r2SCAN gives HfCu4ZnAl2 (P4/mmm) an enthalpy of formation of -0.22 eV atom⁻¹. vdW-DF2 predicts that VPO<sub>5</sub> (No. 129) has an atomic volume of 12.2 Å3/atom. When VPO5 (Pnma) is measured, the volume is 11.87 Å³/atom (diffraction). vdW-DF3-opt2 predicts that Ba3SSe2 (P-3m1) has an enthalpy of formation of -2.18 eV atom⁻¹. r²SCAN+D3(BJ) predicts that GaAlWO<sub>6</sub> (No. 163) has an ε(0) of 30.1.